Calculated properties

We ran GGA-PBEsol on ScPb2NbO6 in Pmm2 (-3% biaxial strain in the (010) plane) and found that its volume is 13.1 Å³/atom.
When bcc nickel is calculated with LDA, the volume is 10.1 Å³/atom. Experiment gives Ni (Fm-3m) a volume of 10.94 Å³/atom (293 K, diffraction).
When CuAl3 in P4/mmm is calculated with PET-OMAD-S (machine-learned potential), the volume is 14.6 Å³/atom.
When Co3Cu in I4/mmm (-1.6% biaxial strain in the (110) plane) is calculated with GGA-PBEsol, the volume is 10.5 Å³/atom.
We ran GGA-PBEsol on CsCuCl3 in P63/mmc and found that its volume is 25.1 Å³/atom. As measured, CsCuCl3 (P6122) has a volume of 26.94 Å³/atom (diffraction).
When the strontium hafnium titanium oxide Sr<sub>3</sub>HfTiO<sub>7</sub> in I4mm (+1.2% biaxial strain in the (001) plane) is calculated with SevenNet-l3i5+D3(BJ) (machine-learned potential), the volume is 14.1 Å³/atom.
When the strontium titanium manganese oxide Sr<sub>2</sub>TiMnO<sub>6</sub> in P4/mmm is calculated with RPBE (remark: not the ground state), the volume is 12.1 Å³/atom.
We ran GGA-PBEsol on LuNbO<sub>4</sub> (lutetium niobate) in P-4m2 and found that its volume is 11.1 Å³/atom.
We ran GGA-PBEsol on the hafnium tungsten carbide Hf<sub>3</sub>WC<sub>4</sub> in Pm-3m and found that its volume is 11.6 Å³/atom.
When SnGe2Te3 in P4/mmm (at 2 GPa) is calculated with PET-OMat-S (machine-learned potential), the volume is 27.9 Å³/atom.
When AuBi<sub>2</sub> intermetallic in Fm-3m is calculated with SevenNet-0 (machine-learned potential), the volume is 29.5 Å³/atom.
When Sn2S3Se in Imm2 is calculated with GGA-PBEsol, the volume is 23.9 Å³/atom.
When the hafnium osmium silicide HfOsSi in P-62m (-1.2% uniaxial strain along [11-20]) is calculated with GGA-PBEsol, the volume is 15.3 Å³/atom.
When zirconium carbosulfide MAX phase is calculated with GGA-PBEsol, the volume is 15.0 Å³/atom. In the lab, Zr2CS (P63/mmc) shows a volume of 15.12 Å³/atom (diffraction).
When CuAu-I AlAs<sub>2</sub>Ga is calculated with GGA-PBE, the volume is 23.6 Å³/atom.
When B2 CoFe in Pm-3m is calculated with EAM (force field), the volume is 11.4 Å³/atom. In experiments on CoFe (Pm-3m), the volume is 11.66 Å³/atom (diffraction).
We ran SevenNet-0 (machine-learned potential) on the scandium indium aluminum nitride Sc<sub>2</sub>In<sub>2</sub>Al<sub>3</sub>N<sub>7</sub> in R3m (+3% biaxial strain in the (0001) plane) and found that its volume is 11.1 Å³/atom.
When In2Ga2As3F3 in R3 is calculated with LDA, the volume is 21.7 Å³/atom.
We ran r²SCAN on In3Ga2P2As3 in R3m and found that its volume is 25.1 Å³/atom.
We ran MACE-MPA-0 (machine-learned potential) on MgZnNI in R3m (at 12 GPa) and found that its volume is 15.3 Å³/atom.
When the gallium aluminum phosphide Ga<sub>5</sub>AlP<sub>6</sub> in C222 (-1.2% biaxial strain in the (001) plane) is calculated with PET-OMAD-S (machine-learned potential), the volume is 19.9 Å³/atom.
When AlO<sub>6</sub>RuSb<sub>2</sub> in C2/m (at 3 GPa) is calculated with PET-OMat-S (machine-learned potential), the volume is 11.9 Å³/atom.
When Co in Fd-3m is calculated with MACE-MPA-0 (machine-learned potential), the volume is 11.5 Å³/atom. Experimentally, Co (Fm-3m) has a volume of 11.13 Å³/atom (diffraction).
We ran rSCAN on the yttrium scandium indium nitride Y<sub>2</sub>ScInN<sub>4</sub> in P2/m and found that its volume is 13.3 Å³/atom.
When ScCu<sub>2</sub> intermetallic in I4/mmm (at 2.5 GPa) is calculated with GGA-PBE, the volume is 14.8 Å³/atom.
When the tantalum niobium vanadium nitride Ta<sub>3</sub>Nb<sub>3</sub>V<sub>2</sub>N<sub>8</sub> in P3m1 (-1.6% biaxial strain in the (0001) plane) is calculated with MACE-MPA-0 (machine-learned potential), the volume is 10.2 Å³/atom.
When Cs3KAg2Bi2 in Pm is calculated with PET-OMat-S (machine-learned potential), the volume is 44.3 Å³/atom.
We ran GGA-PBEsol on cubic perovskite BaNbO3 in Pm-3m and found that its volume is 13.5 Å³/atom. Measurements on BaNbO3 (Pm-3m) find a volume of 13.18 Å³/atom (diffraction).
We ran PET-OMat-S+D3(BJ) (machine-learned potential) on the yttrium indium nitride Y<sub>2</sub>In<sub>3</sub>N<sub>5</sub> in R-3m and found that its volume is 13.4 Å³/atom.
When the lead tin sulfide PbSnS<sub>2</sub> in P-1 is calculated with rev-vdW-DF2, the volume is 25.5 Å³/atom.
We ran GGA-PBEsol on MnFeCo intermetallic in I4mm (remark: doubtful) and found that its volume is 10.2 Å³/atom.
We ran PET-OMat-S (machine-learned potential) on Ge<sub>3</sub>SSe<sub>2</sub> in Immm and found that its volume is 21.9 Å³/atom.